{"compound": "Hf2ZrS2Se4", "space_group": "Cm, monoclinic", "system": "ultrathin sheet, 2 layers", "method": "PBE+D3(BJ)", "cleavage energy [J/m²]": 0.44}
{"compound": "YAlN2", "space_group": "R-3m", "system": "(11-20) surface, 9.6 Å film", "method": "DFT-PBEsol", "electron affinity [eV]": 1.95}
{"compound": "indium gallium zinc oxide (InGaZnO4)", "space_group": "R3m, rhombohedral", "system": "(11-20) face, 5.0 Å film", "method": "HSE06@PBE", "ionization energy [eV]": 7.18}
{"compound": "ordered Mg0.5Zn0.5O", "space_group": "Cm, monoclinic", "system": "(010) face, 6.5 Å film", "method": "PBE+D3", "ionization energy [eV]": 5.77}
{"compound": "lithium antimonide (Li3Sb)", "space_group": "P63/mmc, hexagonal", "system": "(11-20) face, 11.4 Å film", "method": "DFT (LDA)", "mean distance to the nearest neighbour [Å]": 2.615, "distance between the film's outermost nuclei [Å]": 9.212, "shortest distance between two atoms [Å]": 2.553}
{"compound": "Na2O6IBr", "space_group": "P21, monoclinic", "method": "DFT-PBEsol", "remark": "doubtful", "electron effective mass [electron masses]": 2.39}
{"compound": "CsCl-type VMn", "system": "(110) face, 15.9 Å film", "method": "DFT-PBEsol", "remark": "doubtful", "density of states within about 0.2 eV of the Fermi level [states/eV per atom]": 0.689}
{"compound": "NaGe3P3", "space_group": "Pmc21, orthorhombic", "system": "P-site As (As(P)) (site 1 of 3), 1 in 12", "method": "DFT-PBEsol", "computed widest gap near the Fermi level [eV]": 1.004, "computed gap between filled and empty levels [eV]": 1.004, "lab value": "undoped NaGe3P3 (Pmc21): optical gap 2.06 eV (at an unstated temperature, by diffuse reflectance)"}